Q: What does PBEsol give for LiCdSeI [R3m]?
A: The lowest ω_opt(Γ) (< 0 if imaginary) is 30.73 1/cm, the ε∞ (isotropic average) is 5.247 and the n∞ (orientational average) is 2.291.

Q: What does r2SCAN give for RbAgPbF6 [P312]?
A: The lowest ω_opt(Γ) (< 0 if imaginary) is 23.53 1/cm, the ε∞ (isotropic average) is 2.166 and the n∞ (orientational average) is 1.472.

Task: estimate the r2SCAN result for Ti5Pd [Cmmm] (+3% uniaxial strain along [100], other dimensions held).
Answer: lowest ω_opt(Γ) (< 0 if imaginary) 39.15 1/cm

Task: estimate the r2SCAN result for ordered Sr0.25Ba0.75S [R-3m].
Answer: lowest ω_opt(Γ) (< 0 if imaginary) 55.32 1/cm, ε∞ (isotropic average) 4.372, n∞ (orientational average) 2.091 and optical birefringence (extraordinary minus ordinary) 0.003

Task: estimate the r2SCAN result for Mg2SiGeBi4 [I-4].
Answer: lowest ω_opt(Γ) (< 0 if imaginary) 29.10 1/cm

Q: What does r2SCAN give for Ca2HfZrAs4 [P2/m] (on the lattice of Ca2HfZrP4)?
A: The lowest ω_opt(Γ) (< 0 if imaginary) is 92.43 1/cm.

Experiment gives unstrained YAlO3 (Pnma) a refractive index of 1.938 (at 589 nm). Experiment gives unstrained YAlO3 (orthorhombic distorted perovskite (Pbnm), Pnma) an electronic permittivity of 3.677 (single crystal, along a, 300 K, spectroscopic ellipsometry).
Q: What does r2SCAN+D3(BJ) give for YAP (yttrium monoaluminate) (+1.2% uniaxial strain along [100])?
A: The lowest ω_opt(Γ) (< 0 if imaginary) is 133.4 1/cm, the ε∞ (isotropic average) is 3.837 and the n∞ (orientational average) is 1.959.

Task: estimate the SG4 result for niobium disilicide [Cmcm].
Answer: lowest ω_opt(Γ) (< 0 if imaginary) 115.8 1/cm

Task: estimate the r2SCAN result for HfAl2Mn3 [P4/mmm] (+5.4% shear strain between [100] and [001]).
Answer: lowest ω_opt(Γ) (< 0 if imaginary) 112.3 1/cm

Q: What does PBEsol give for ordered Ta0.5Nb0.5C [P-6m2]?
A: The lowest ω_opt(Γ) (< 0 if imaginary) is 206.7 1/cm.

Task: estimate the MACE-MPA-0 (machine-learned potential) result for Ba3OTe2 [P-3m1].
Answer: lowest ω_opt(Γ) (< 0 if imaginary) -73.96 1/cm

Q: What does HSE06 give for VMnAl [I4mm]?
A: The lowest ω_opt(Γ) (< 0 if imaginary) is 252.8 1/cm.

Task: estimate the PET-OMat-S (machine-learned potential) result for ordered In0.8Al0.2N [R3m] (-4.5% uniaxial strain along [1-100]).
Answer: lowest ω_opt(Γ) (< 0 if imaginary) 51.67 1/cm

Task: estimate the PET-OMat-S (machine-learned potential) result for Ba2Rh [Fm-3m].
Answer: lowest ω_opt(Γ) (< 0 if imaginary) 73.50 1/cm

Q: What does r2SCAN give for SrCaNCl [R-3m]?
A: The lowest ω_opt(Γ) (< 0 if imaginary) is 54.56 1/cm, the ε∞ (isotropic average) is 4.312, the n∞ (orientational average) is 2.077 and the optical birefringence (extraordinary minus ordinary) is -0.090.

Q: What does HSE06 give for Ca2Pd3Al [R-3m]?
A: The lowest ω_opt(Γ) (< 0 if imaginary) is 83.58 1/cm.